{"formula": "AsIn", "case": "biaxial ε_∥ = -1%, (001) plane", "measured": "unstrained AsIn (F-43m): highest zone-centre phonon 217 cm⁻¹ (at room temperature, by Raman scattering)", "xc": "GFN1-xTB (tight binding)", "remark": "without LO-TO splitting", "ω_max(Γ) [cm⁻¹]": 232}
{"formula": "t-HfO₂", "case": "biaxially strained by -3% in the (001) plane, cell otherwise fixed", "measured": "unstrained HfO2 (monoclinic, P21/c): highest zone-centre phonon 774 cm⁻¹ (highest Raman-active mode, Raman spectroscopy)", "xc": "PBEsol", "remark": "without LO-TO splitting", "ω_max(Γ) [cm⁻¹]": 738}